rhombohedral PbSi₄CGe₄ (R3m, #160), 6 GPa / PBE+rVV10L / volume: 19.1 Å³ per atom
triclinic TiSi₂GeO₈ (P-1, #2), 12 GPa / PET-OMat-S (machine-learned potential) / volume: 8.7 Å³ per atom
cubic NiCu₇ (Fm-3m, #225), ε_biax = +2% in the (001) plane / EAM (force field) / volume: 11.9 Å³ per atom
orthorhombic TiNiGe (Pnma, #62), 6 GPa / r2SCAN / volume: 13.3 Å³ per atom
monoclinic CrFeBr₄ (Cm, #8) / rev-vdW-DF2 / volume: 25.0 Å³ per atom
rhombohedral ScBi₂GaO₆ (R3, #146), uniaxial strain ∥ [0001]: -1.5% / PBE / volume: 13.3 Å³ per atom
monoclinic Cu₂PbZrS₄ (Pm, #6) / PBEsol / volume: 19.4 Å³ per atom
trigonal BaSrCaMgSi₂O₈ (P3m1, #156), uniaxial strain ∥ [0001]: +1.5% / PBE / volume: 13.3 Å³ per atom
monoclinic PtNi₃GeSi₃ (Pm, #6) / PET-OMat-S (machine-learned potential) / volume: 13.3 Å³ per atom
orthorhombic In₂TeS (Fmmm, #69), uniaxial strain ∥ [001]: +1.6% / PET-MAD-S 1.6 (machine-learned potential) / volume: 30.2 Å³ per atom
orthorhombic Hf₃TiO₈ (Cmmm, #65) / SevenNet-0 (machine-learned potential) / volume: 10.5 Å³ per atom
rhombohedral Ga₄Al₃PAs₆ (R3m, #160) / CHGNet 0.3.0 (machine-learned potential) / volume: 23.2 Å³ per atom
monoclinic SnGe₃Si₂N₈ (Pm, #6), ε_biax = +0.8% in the (001) plane / CHGNet 0.3.0 (machine-learned potential) / volume: 12.9 Å³ per atom
trigonal Cs₂PtC₂ (P-3m1, #164), uniaxial strain ∥ [0001]: +4.5% / SCAN / volume: 29.7 Å³ per atom [measured: unstrained Cs2PtC2 (P-3m1): volume 28.71 Å³/atom (diffraction)]
hexagonal Ge₃Si₃N₈ (P-6, #174) / PBE / volume: 11.7 Å³ per atom
Mo₆SnS₈ Chevrel phase / PBE / volume: 18.9 Å³ per atom [measured: volume 18.43 Å³/atom (diffraction)]
trigonal In₂Ga₃AlAs₆ (P3m1, #156), ε_biax = +0.5% in the (0001) plane / CHGNet 0.3.0 (machine-learned potential) / volume: 25.7 Å³ per atom
tetragonal In₂SbBi (P4mm, #99), 6 GPa / PBE+D3(BJ) / volume: 25.5 Å³ per atom
rutile VO₂ (P4₂/mnm, #136) / PBEsol / volume: 9.6 Å³ per atom [measured: volume 9.77 Å³/atom (diffraction)]
trigonal CoPt₂Ni₂Si₄ (P3m1, #156), uniaxial strain ∥ [0001]: -0.5% / LDA / volume: 13.4 Å³ per atom
cubic Mg₂Sn / PBE+D3 / volume: 25.6 Å³ per atom [measured: volume 25.73 Å³/atom (diffraction)]
Sr2HfTiO6 (Pmm2), -1% uniaxial strain along [010] / PBEsol / volume: 12.9 Å³ per atom
Li4NCl (R-3m) / PET-OMat-S (machine-learned potential) / volume: 12.7 Å³ per atom
Zr4HgGeC2 (P-6m2) / PBEsol / volume: 16.9 Å³ per atom